Simulation summary

[r²SCAN] AuInCl4 in P21/c: atomic volume = 28.0 A^3/atom
[r²SCAN] BaRhZn2 in R-3m: atomic volume = 22.1 A^3/atom
[GGA-PBEsol] hexagonal lanthanum sesquioxide in P-3m1: atomic volume = 16.0 A^3/atom; vs expt.: La2O3 (Ia-3): volume = 18.62 Å³/atom (diffraction)
[HSE] LaTaO4 in C2/c: atomic volume = 14.0 A^3/atom; vs expt.: LaTaO4 (Cmc21): volume = 13.70 Å³/atom (diffraction)
[r²SCAN] La2AlSi2 in Immm: atomic volume = 23.6 A^3/atom
[GGA-PBE] CsCl-type RuGa: atomic volume = 13.9 A^3/atom; vs expt.: volume = 13.64 Å³/atom (diffraction)
[rev-vdW-DF2] CuBr3 in P-1: atomic volume = 26.2 A^3/atom
[HSE] K2As in Immm: atomic volume = 37.4 A^3/atom
[r²SCAN] RuP (ruthenium monophosphide) in P213, no spin: atomic volume = 13.0 A^3/atom
[r²SCAN] CuFe2VS4 in P-42m: atomic volume = 19.7 A^3/atom
[r²SCAN] K2S3O10 in C2: atomic volume = 15.6 A^3/atom
[r²SCAN] Mg7Cd3Tl4 in R3: atomic volume = 23.3 A^3/atom